Simulation summary

When PdTe₂ (Pa3̄) is calculated with revTPSS, the calculated band gap is 0.0 eV. Experiment gives PdTe2 (C6, P-3m1) a band gap of 0 eV (a metal, no gap).

We ran DFT (LDA) on Mg3CdO4 (P2/m) and found that its calculated band gap is 1.6 eV.

We ran PBE+U on MoO₄Ta (P4̄2₁m) and found that its calculated band gap is 0.0 eV.

We ran TASK on LiO₃Ta (R3̄c) (biaxially strained by +1.5% in the (0001) plane) and found that its calculated band gap is 4.2 eV. Measurements on unstrained LiO3Ta (R3c) find a band gap of 4.7 eV.

When HfNbO₈Ti₂ (Pmmm) (at 4 GPa) is calculated with DFT (PBEsol), the calculated band gap is 0.0 eV.

When ordered Rb₀.₅K₀.₅Br₀.₅I₀.₅ (P4/mmm) (biaxially strained by +1.2% in the (001) plane) is calculated with GW (G0W0@PBE), the calculated band gap is 6.2 eV.

We ran DFT (PBE) on C₄NbTa₂W (P6̄m2) (biaxially strained by -1% in the (0001) plane) and found that its calculated band gap is 0.0 eV.

We ran WC on hcp Pb (P63/mmc) and found that its calculated band gap is 0.0 eV. As measured, Pb (Fm-3m) has a band gap of 0 eV (a metal, no gap).

When a sheet of NiH2O2 is calculated with DFT (PBEsol), the calculated band gap is 0.8 eV.

When GaN (at 3 GPa) is calculated with PBE+D3(BJ), the calculated band gap is 1.9 eV. In experiments on GaN (wurtzite, P63mc) at ambient pressure, the band gap is 3.44 eV (300 K).

When InNaSe₂ (R3̄m) (ε_[11̄00] = -1.2%, uniaxial) is calculated with GLLB-SC, the calculated band gap is 2.2 eV.

We ran DFT (PBE) on ordered In₀.₇₅Ga₀.₂₅Bi (P4̄3m) and found that its calculated band gap is 0.0 eV.

When Sc2TiO5 (Cmc21) is calculated with DFT (PBEsol), the calculated band gap is 3.3 eV.

When As₆Ga₅In (P3m1) (ε_[0001] = -1%, uniaxial) is calculated with DFT (PBEsol) (remark: doubtful: the gap is so narrow that the bands may be crossed or inverted), the calculated band gap is 0.0 eV.

When AgLiNi₃O₈Sb (R3m) is calculated with DFT (r2SCAN), the calculated band gap is 0.0 eV.

When Ti3Co2Ni2Si5 (Pmm2) (+3% biaxial strain in the (001) plane, other dimensions held) is calculated with WC, the calculated band gap is 0.0 eV.